Calculated properties

SrTa2S4O2 [C2] by DFT-PBEsol -> energy of formation -1.82 eV per atom
hexagonal Co-Pt-Ni compound Co$_4$PtNi [P6/mmm, no. 191], external pressure of 9 GPa by DFT (r2SCAN) -> lowest optical phonon at the zone centre (negative if imaginary) -60.78 cm⁻¹
tetragonal Eu-Ni-Zn-Al compound EuNiZnAl$_2$ [I4mm, no. 107] by DFT (r2SCAN) (remark: without LO-TO splitting) -> top optical phonon 307 cm⁻¹
triclinic AlBrI$_2$ [P$\bar{1}$, no. 2] by PET-OMAD-S+D3(BJ) (machine-learned potential) -> lowest optical phonon at the zone centre (negative if imaginary) 27.86 cm⁻¹
rhombohedral SrPH [R3m, no. 160] by DFT (LDA) -> hole mass (harmonic mean over directions) 0.300 m_e
orthorhombic GaInSb$_2$Te$_6$ [Imm2, no. 44] by DFT-PBEsol -> elastic Debye temperature 147.5 K
hexagonal zirconium monoxide by hybrid DFT (HSE06) -> volume 12.7 Å³ per atom [observed: ZrO (Fm-3m): volume 12.33 Å³/atom (diffraction)]
Ga3AlP2N2 [Pm] by TM -> hole mass (harmonic mean over directions) 0.457 m_e
BeSiBiSb [Cc] by SCAN+rVV10 -> energy of formation 0.21 eV per atom
tetragonal gadolinium vanadate [P4/nbm, no. 125], uniaxial ε_[110] = -3%, ε$_⊥$ = 0 by PBEsol+U -> net moment 1.17 μB per atom
tetragonal tantalum selenide Ta$_2$Se [P4/nmm, no. 129], uniaxial [110] strain of -2.4% by HSE06+D3(BJ) -> calculated band gap 0.00 eV [observed: unstrained Ta2Se (P4/nmm): band gap 0 eV (a metal, no gap)]
monoclinic SnPtS$_2$Te$_2$ [P2/m, no. 10], uniaxial ε_[100] = -3.6%, ε$_⊥$ = 0 by HSE12s -> calculated band gap 0.31 eV
C49 hafnium digermanide, -4.5% (010) biaxial strain, out-of-plane dimension fixed by DFT-PBEsol -> lowest optical phonon at the zone centre (negative if imaginary) 94.43 cm⁻¹
orthorhombic Ta-Ni compound TaNi [Cmcm, no. 63] by DFT-PBEsol -> transverse speed of sound in a polycrystal 2.196 km/s, elastic Debye temperature 305.0 K
BaFTe2Y [P4/mmm, No. 123] by hybrid DFT (HSE06) -> calculated band gap 1.52 eV
SrCa2Au [P4mm] by DFT (LDA) -> volume 31.9 Å³ per atom
LuCuO2 [P63/mmc] by PET-OMat-S+D3(BJ) (machine-learned potential) -> volume 14.2 Å³ per atom
tetragonal Cd$_2$ZnSeTe$_2$ [I$\bar{4}$m2, no. 119], under +3.6% shear between [001] and [100] by B1WC (remark: doubtful: the k-mesh, or the interpolation on it, may be too coarse) -> calculated smallest direct gap 1.324 eV
orthorhombic calcium copper oxide Ca$_3$Cu$_2$O$_5$ [Immm, no. 71] by AM05 -> volume 12.1 Å³ per atom
monoclinic barium silver bismuth selenide Ba$_2$Ag$_5$BiSe$_6$ [C2/m, no. 12] by DFT (r2SCAN) -> density 6.760 g/cm³, mean distance to the nearest neighbour 2.773 Å, lattice constant a 14.28 Å, lattice constant b 4.411 Å, lattice constant c 11.71 Å, β of the conventional cell 94.31 °
cubic BaCaGe$_2$O$_6$ [Fm$\bar{3}$m, no. 225] by HSE12 -> calculated smallest direct gap 2.481 eV, hole mass (harmonic mean over directions) 0.916 m_e
Ba2InO4 [I4/mmm] by SevenNet-0 (machine-learned potential) -> lowest optical phonon at the zone centre (negative if imaginary) 72.57 cm⁻¹
trigonal titanium molybdenum aluminum carbide TiMo$_5$Al$_2$C$_4$ [P3m1, no. 156] by PET-OMAD-S (machine-learned potential) -> lowest optical phonon at the zone centre (negative if imaginary) 60.34 cm⁻¹
rhombohedral Ni-Ag-In compound NiAg$_2$In$_4$ [R$\bar{3}$m, no. 166] by optB86b-vdW (remark: doubtful: it includes the strain energy of another functional's geometry) -> energy of formation 0.02 eV per atom
CsMgAuSeS [C2/m] by DFT-PBEsol -> shear modulus (Hill average) 8.70 GPa, Young's modulus (Hill average) 23.15 GPa, highest zone-centre vibration of the computed cell 351.6 cm⁻¹, energy of mixing from CsMgAuS2 and CsMgAuSe2 in the Cmme structure 2.539 meV/atom, Poisson's ratio (Hill average) 0.330, longitudinal speed of sound in a polycrystal 2.477 km/s
orthorhombic Mg-Ti-Cu compound MgTiCu$_4$ [Cmmm, no. 65], constrained to the MgTiAu$_4$ lattice by DFT (r2SCAN) -> mean distance to the nearest neighbour 2.761 Å, mean distance from the Cu site to its 10 nearest neighbours 2.835 Å
tetragonal KVF$_2$Cl$_2$ [P4/mmm, no. 123] by DFT-PBEsol -> transverse speed of sound in a polycrystal 3.092 km/s, elastic Debye temperature 379.5 K
trigonal zirconium tantalum tin selenide ZrTaSnSe$_6$ [P3m1, no. 156] by hybrid DFT (HSE06) -> calculated band gap 0.00 eV
V2W3C5 [Amm2] by DFT-PBEsol -> volume 9.8 Å³ per atom
Si6CSn2Ge3 [C2], -1.6% biaxial strain in the (001) plane by SevenNet-0 (machine-learned potential) -> volume 20.6 Å³ per atom
In5AlP4Sb2 [P3m1] by GAM -> lowest optical phonon at the zone centre (negative if imaginary) 26.01 cm⁻¹
rhombohedral ordered InP$_{0.5}$As$_{0.5}$ [R3m, no. 160], +1% biaxial strain parallel to (0001) by r2SCAN+D3(BJ) -> calculated band gap 0.40 eV